PET-OMat-S (machine-learned potential) predicts that Y2Ag5Al [R-3m] has an elastic constant C44 of 6.23 GPa.
PET-OMat-S (machine-learned potential) gives trigonal AuAgSn$_{2}$ intermetallic [P-3m1, trigonal] an elastic constant C44 of 18.88 GPa, a Poisson's ratio (Hill average) of 0.397, a longitudinal speed of sound in a polycrystal of 2.964 km/s, a transverse speed of sound in a polycrystal of 1.223 km/s and an elastic Debye temperature of 142.6 K.
MACE-MPA-0 (machine-learned potential) predicts that tetragonal CdTiO$_{2}$Se [P4/mmm, tetragonal] has an elastic constant C44 of 21.20 GPa, a Poisson's ratio (Hill average) of 0.282, a longitudinal speed of sound in a polycrystal of 5.365 km/s, a transverse speed of sound in a polycrystal of 2.957 km/s and an elastic Debye temperature of 389.6 K.
PET-OMat-S (machine-learned potential) predicts that trigonal K$_{3}$NaHg$_{8}$ intermetallic [P3m1, trigonal] has an elastic constant C44 of 5.26 GPa.
PET-MAD-S 1.6 (machine-learned potential) predicts that trigonal Ta$_{5}$NbC$_{6}$ (tantalum niobium carbide) [P-3m1, trigonal] has an elastic constant C44 of 201.8 GPa.
vdW-DF-C09 predicts that CdCl2-type manganese chloride (at the lattice parameters of CdCl$_{2}$) has an elastic constant C44 of 6.65 GPa, a largest spin moment on one atom of 4.648 μB and a Poisson's ratio (Hill average) of 0.211.
optB88-vdW gives KPbCl3 [Pm-3m] an elastic constant C44 of 3.09 GPa, a Poisson's ratio (Hill average) of 0.343, a longitudinal speed of sound in a polycrystal of 3.383 km/s, a transverse speed of sound in a polycrystal of 1.652 km/s and an elastic Debye temperature of 166.6 K.
SevenNet-0 (machine-learned potential) gives Ba₂HfNbO₆ [P4/mmm] an elastic constant C44 of 67.84 GPa.
MACE-MPA-0 (machine-learned potential) gives Hf3Nb2C5 [R-3m] an elastic constant C44 of 206.7 GPa, a Poisson's ratio (Hill average) of 0.232, a longitudinal speed of sound in a polycrystal of 7.165 km/s, a transverse speed of sound in a polycrystal of 4.232 km/s and an elastic Debye temperature of 608.4 K.
rigid-ion Morse (force field) gives tetragonal SnSiO$_{4}$ [P-42$_{1}$m, tetragonal] an elastic constant C44 of 95.30 GPa.
GFN1-xTB (tight binding) predicts that Ga3P2As [P3m1] (on the lattice of In3P2As) has an elastic constant C44 of 24.64 GPa, a Poisson's ratio (Hill average) of 0.144, a longitudinal speed of sound in a polycrystal of 4.211 km/s, a transverse speed of sound in a polycrystal of 2.716 km/s and an elastic Debye temperature of 295.7 K.
PET-MAD-S 1.6 (machine-learned potential) predicts that tetragonal Na$_{2}$ClF [P4/mmm, tetragonal] has an elastic constant C44 of 13.16 GPa, a Poisson's ratio (Hill average) of 0.261, a longitudinal speed of sound in a polycrystal of 5.062 km/s, a transverse speed of sound in a polycrystal of 2.880 km/s and an elastic Debye temperature of 364.6 K.
DFT (PBE) predicts that L12 TaIr$_{3}$ [Pm-3m, cubic] has an elastic constant C44 of 253.1 GPa, a Poisson's ratio (Hill average) of 0.238, a longitudinal speed of sound in a polycrystal of 5.386 km/s, a transverse speed of sound in a polycrystal of 3.160 km/s and an elastic Debye temperature of 421.9 K.
DFT (PBEsol) predicts that rhombohedral magnesium tin nitride [R3m, rhombohedral] has an elastic constant C44 of 43.91 GPa, a Poisson's ratio (Hill average) of 0.303, a longitudinal speed of sound in a polycrystal of 6.237 km/s, a transverse speed of sound in a polycrystal of 3.316 km/s and an elastic Debye temperature of 457.0 K.
In the lab, WSe2 (2H, P63/mmc) shows a C44 of 18.6 GPa (few layers, 300 K, Raman spectroscopy with linear chain analysis). PET-MAD-S 1.6+D3(BJ) (machine-learned potential) gives hexagonal tungsten diselenide [P6$_{3}$/mmc, hexagonal] (at the lattice parameters of WS$_{2}$) an elastic constant C44 of 19.91 GPa and a Poisson's ratio (Hill average) of 0.299.
Experiment gives Ir (Fm-3m) a C44 of 268.82 GPa (single crystal, 298 K). DFT (PBEsol) predicts that face-centered cubic iridium has an elastic constant C44 of 279.2 GPa.